Computed values

## tetragonal Al4 Co5 Cr1 (space group P4/mmm)
DFT-r2SCAN results
magnetisation μ_0M: 0.38 T
DOS spin polarization at E_F: 68 %

## Ba2Pt3SnO12 (space group Cm)
DFT-r2SCAN results
magnetisation μ_0M: 0.18 T
DOS spin polarization at E_F: -99 %

## monoclinic Ba3 Mo1 O9 Pu2 (space group P2/m)
DFT-r2SCAN results
magnetisation μ_0M: 0.49 T
DOS spin polarization at E_F: 100 %

## rhombohedral Cd3 Na3 O8 Ru1 (space group R-3m)
DFT-r2SCAN results
magnetisation μ_0M: 0.058 T
DOS spin polarization at E_F: 100 %

## monoclinic As4 Fe2 Hf3 Pd2 (space group Pm)
DFT-r2SCAN results
magnetisation μ_0M: 0.25 T
DOS spin polarization at E_F: -48 %

## trigonal As1 Co1 Ir1 O6 (space group P-31c)
r2SCAN+U results
magnetisation μ_0M: 0.12 T
DOS spin polarization at E_F: 100 %

## orthorhombic Co1 Ni1 (space group Pmmn)
DFT-r2SCAN results
magnetisation μ_0M: 1.42 T
DOS spin polarization at E_F: -57 %
measured: Co1 Ni1 (alloy, Fm-3m): saturation moment per atom 1.235 μB (magnetic induction)

## cubic Cu3 Ni4 O12 Y1 (space group Im-3)
r2SCAN+U results
magnetisation μ_0M: 0.25 T
DOS spin polarization at E_F: 100 %

## monoclinic Ce1 N6 Pu2 U3 (space group C2/m)
DFT-r2SCAN results
magnetisation μ_0M: 0.28 T
DOS spin polarization at E_F: 39 %

## orthorhombic Fe3B
DFT-r2SCAN results
magnetisation μ_0M: 2.09 T
DOS spin polarization at E_F: -32 %
measured: Fe3B (tetragonal, I-4): saturation magnetisation 1.61 T (298 K)

## hexagonal Am4 Fe1 O1 S6 (space group P6_3mc)
DFT-r2SCAN results
magnetisation μ_0M: 0.95 T
DOS spin polarization at E_F: 100 %

## tetragonal Ga1 Ni3 Pt4 (space group I4/mmm)
DFT-r2SCAN results
magnetisation μ_0M: 0.37 T
DOS spin polarization at E_F: -57 %